| crystal | space group | case | lab value | theory | calculated band gap Eg [eV] |
|---|---|---|---|---|---|
| In3PAsSb | No. 156 | - | - | BLYP | 0.00 |
| InSbSeTe2 | - | sheet | - | DFT (r2SCAN) | 0.76 |
| SiSn | Imm2 | +1.2% biaxial strain in the (001) plane | - | hybrid DFT (HSE06) | 0.18 |
| Ge2SnTiO6 | No. 38 | - | - | PW91 | 1.40 |
| VTiO4 | No. 119 | - | - | PBE+U | 0.00 |
| VTaCs2S6 | No. 225 | - | - | DFT-PBE | 0.00 |
| AgYSTe | No. 25 | in the ScAgSTe lattice | - | DFT (LDA) | 0.35 |
| WTaS4 | - | 2D slab, +3% uniaxial strain along the shortest lattice vector | - | PW91 | 0.00 |
| Sn3CdO4 | Cm | - | - | PBE0@PBE | 2.20 |
| delafossite copper aluminum oxide | No. 166 | - | - | DFT (r2SCAN) | 2.25 |
| BiSbTe3 | - | sheet | - | HSE03 | 1.03 |
| Zn4MgO5 | No. 166 | under biaxial strain of -1.5% in the (0001) plane | Mg0.2Zn0.8O (wurtzite, P63mc): band gap = 3.58 eV (film, 300 K, UV-Vis transmittance and reflectance) | hybrid DFT (HSE06) | 3.25 |